DFT results

C₄H₂S₄ (P1) was studied in HSE06+D3, where its theoretical bandgap energy equals 1.52 eV.

LiFeS2 (Cm) was studied in HSE06, where its theoretical bandgap energy equals 2.18 eV.

Within HSE06+D3, BaSe₂ (P6₃/mmc) is found to have a theoretical bandgap energy of 2.45 eV.

Sc(SO₄)Br (C2/c) was studied in HSE06, where its theoretical bandgap energy equals 5.04 eV.

tetragonal WO₃ (P4/ncc) was studied in HSE06, where its theoretical bandgap energy equals 2.40 eV. Experimentally, WO3 (P21/c) has a band gap of 2.7 eV (indirect).

Within r2SCAN, Hf₃GeC₂ (P6₃/mmc) is found to have a theoretical bandgap energy of 0.00 eV.

BiIrF₆ (R3̄m) was studied in r2SCAN, where its theoretical bandgap energy equals 1.78 eV.

TbCd₂ (P6/mmm) was studied in PBE (remark: 4f levels left out), where its theoretical bandgap energy equals 0.00 eV.

HoClF₂ (P4₂/mnm) was studied in r2SCAN (remark: 4f levels left out), where its theoretical bandgap energy equals 6.35 eV.

demicheleite-(I) (BiSI) was studied in HSE06, where its theoretical bandgap energy equals 2.40 eV. As measured, BiSI (Pnma) has a band gap of 1.59 eV.

Within GW (G0W0@r2SCAN), KMgH₃ (Pm3̄m) is found to have a theoretical bandgap energy of 5.23 eV.

Rb₂LiVCl₆ (R3̄m) was studied in r2SCAN, where its theoretical bandgap energy equals 0.83 eV.

Within r2SCAN, La₆ZnC₃ (R3̄) is found to have a theoretical bandgap energy of 0.00 eV.

Within HSE06, Au₃ScCl₆ (R3̄c) is found to have a theoretical bandgap energy of 2.95 eV.

Within HSE06, Ag₅VS₄Br₂ (Amm2) is found to have a theoretical bandgap energy of 1.17 eV.

Within HSE06, RbMn3CrO8 (R-3m) is found to have a theoretical bandgap energy of 2.99 eV.